{"compound": "Ga₄In₃PAs₆", "space_group": "#160", "system": "neutral antisite gallium on the indium sublattice (Ga_{In}) (site 1 of 3), calculated in a cell of 42 atoms", "method": "PBE0", "calculated largest eigenvalue gap in the neighborhood of the Fermi level [eV]": 1.217, "calculated occupied-unoccupied gap [eV]": 1.217}
{"compound": "CdSbSe2I", "space_group": "C2/m", "system": "neutral Cd-on-Sb antisite, 30-atom cell", "method": "vdW-DF2", "calculated largest eigenvalue gap in the neighborhood of the Fermi level [eV]": 1.423, "calculated occupied-unoccupied gap [eV]": 0.000}
{"compound": "NiAs-type MgTe", "system": "silicon at the tellurium position (Si_{Te}), substituted fraction x = 1/24", "measured": "undoped MgTe (F-43m): band gap = 3.6 eV", "method": "HSEsol", "calculated largest eigenvalue gap in the neighborhood of the Fermi level [eV]": 0.878, "calculated occupied-unoccupied gap [eV]": 0.878, "net spin magnetisation per cell [μB]": 2, "largest atomic spin magnetic moment [μB]": 0.379}
{"compound": "MoSCl₃", "space_group": "#2", "system": "oxygen at the chlorine position (O_{Cl}) (site 2 of 3), substituted fraction x = 1/24", "method": "r²SCAN+rVV10", "calculated largest eigenvalue gap in the neighborhood of the Fermi level [eV]": 1.020, "calculated occupied-unoccupied gap [eV]": 1.020}